Calculated properties

monoclinic gallium oxide, +3% biaxial strain in the (010) plane by PBEsol → atomic volume 11 A^3/atom [experiment: unstrained Ga2O3 (C2/m): volume 10.44 Å³/atom (273 K, diffraction)]
CuAu-I GaAlAs<sub>2</sub>, at 2 GPa by GFN1-xTB (tight binding) → atomic volume 22 A^3/atom
monoclinic HgTl<sub>2</sub>SnI<sub>4</sub> (space group C2/m, No. 12) by PBEsol → atomic volume 37 A^3/atom
defect stannite zinc indium selenide by r2SCAN → atomic volume 28 A^3/atom [experiment: ZnIn2Se4 (I-4): volume 26.60 Å³/atom (diffraction)]